Computed values

When LaLuTaNbO8 (space group P2) (-2% biaxial strain in the (010) plane) is calculated with LAK, the conduction-band effective mass is 3.02 mₑ.
When CuS2 (space group Cmcm, #63) (P = 20 GPa) is calculated with rev-vdW-DF2, the electronic density of states near the Fermi level (within about 0.2 eV) is 0.405 states/eV per atom.
We ran SCAN on α-Ti (space group P6_3/mmc, #194) and found that its V/N is 17.2 Å³ per atom. In experiments on it, the volume is 17.66 Å³/atom (diffraction).
We ran LDA (VWN) on MoCo2 (space group Fd-3m) (on the lattice of TiCo2) and found that its electronic density of states near the Fermi level (within about 0.2 eV) is 1.740 states/eV per atom, its spin polarization P close to the Fermi level is -24.04 % and its maximum local spin moment is 0.669 Bohr magnetons.